Crystal  Symmetry  Case  Functional  Remark  Result  observed
Fe3Ni12V  P4/mmm  -  r2SCAN+SOC  -  MAE per unit volume -0.55 MJ/m³; anisotropy energy E_ani -0.059 meV per magnetic atom  -
Co4IrS8  C2/m  -  DFT (r2SCAN)  -  electric field gradient V_zz at Ir 7.08 ×10²¹ V/m²; η_Q(Ir) 0.42; unsigned quadrupole coupling constant (QCC) of Ir 140 MHz; highest nuclear quadrupole resonance frequency of iridium 71.8 MHz  -
Ag7Au2  P-31m  197Au Mössbauer spectrum  DFT (r2SCAN)  -  Au quadrupole splitting 0.51 mm/s; electric field gradient V_zz at Au 4.81 ×10²¹ V/m²; η_Q(Au) 0.00  -
zinc blende Ge0.5Si0.5  -  magnesium dopant on a germanium site  hybrid DFT (HSE06)  further charges may be stable  zero-phonon line (ZPL) for electron capture at q = 0 0.72 eV; relaxation energy E_rel (electron capture, initial charge 0) 0.14 eV; mean energy of the phonons coupled to electron capture by a center of charge 0 37 meV; E_em (radiative e⁻ capture, initial charge 0) 0.58 eV; 300 K emission peak width (FWHM) for capture of a CBM electron by the 0 charge state 0.22 eV  -
orthorhombic perovskite CaIrO3  -  -  DFT (r2SCAN)  -  net magnetic moment μ 0.20 Bohr magnetons per atom  CaIrO3 (Cmcm): saturation moment per atom 0.008 μB (polycrystal, 5 K, SQUID magnetometry)
CdC6O4Cl2·3H2O  C2/c  -  r2SCAN+SOC  The undoped crystal's own electrons and holes change the coefficient by 10 μV/K or more up to 10¹⁸ per cm³ at 900 K, and the second set's often at heavier doping and lower temperature too. Those values hang on the gap, and on giving electrons and holes the same relaxation time. r2SCAN usually makes a gap too narrow. HSE06 gives these bands a gap of 2.11 eV; The holes are so heavy that they may hop rather than move in bands, which the calculation assumes  intrinsic Seebeck coefficient along the least conductive principal axis at 600 K 1039 uV/K  -
SSb2Sn2Te4  P-3m1  hole transport  HSE06+SOC  -  300 K Seebeck coefficient when doped to 1e+21 carriers per cubic centimeter 42 uV/K  -
BaCoO5Sr2  I4/mcm  -  r2SCAN+SOC  -  MAE per unit volume 0.40 MJ/m³; anisotropy energy E_ani 0.35 meV per magnetic atom  -
MoPd2Pt3  Cmmm  -  DFT (r2SCAN)  -  η_Q(Mo) 0.80  -
F4Pd  Fdd2  -  r2SCAN+SOC  The undoped crystal's own electrons and holes change the coefficient by 10 μV/K or more up to 10¹⁹ per cm³ at 900 K, and the second set's often at heavier doping and lower temperature too. Those values hang on the gap, and on giving electrons and holes the same relaxation time. r2SCAN usually makes a gap too narrow. HSE06 gives these bands a gap of 2.97 eV; The holes are so heavy that they may hop rather than move in bands, which the calculation assumes  intrinsic S at T = 600 K (DOS scattering model) -173 uV/K  -
MgNa2Pb  P6_3/mmc  hole transport  HSE06+SOC  -  900 K Seebeck coefficient when doped to 1e+20 carriers per cubic centimeter 7 uV/K  -
ordered In1.5Al0.5F3  Fmmm  -  r2SCAN shifted to the HSE06 gap  -  direct absorption coefficient at 589 nm 7.5 per μm  -
LaPdScTe3  P2_1/m  -  r2SCAN+SOC  The undoped crystal's own electrons and holes change the coefficient by 10 μV/K or more up to 10²⁰ per cm³ at 300 K, up to 10²⁰ at 600 K and up to 10²⁰ at 900 K, and the second set's often at heavier doping and lower temperature too. Those values, of which some even have their sign reversed, hang on the overlap, and on giving electrons and holes the same relaxation time. r2SCAN can close a real gap  intrinsic Seebeck coefficient along the least conductive principal axis at 900 K 5 uV/K  -
AlAu2BaGa  I-4m2  197Au Mössbauer spectrum  DFT (r2SCAN)  -  Au quadrupole splitting 0.71 mm/s; electric field gradient V_zz at Au 6.66 ×10²¹ V/m²; η_Q(Au) 0.02  -
INaNiO6  P312  hole transport  HSE06+SOC  The holes are so heavy that they may hop rather than move in bands, which the calculation assumes  maximum S²σ/τ at room temperature 19 ×10¹⁰ W/(m K² s); maximum S²σ/τ at 600 K 25 ×10¹⁰ W/(m K² s); maximum S²σ/τ at 900 K 24 ×10¹⁰ W/(m K² s)  -
CuIrO6Sr3  C2/c  -  DFT (r2SCAN)  -  calculated E_g^SOC 0.37 eV  -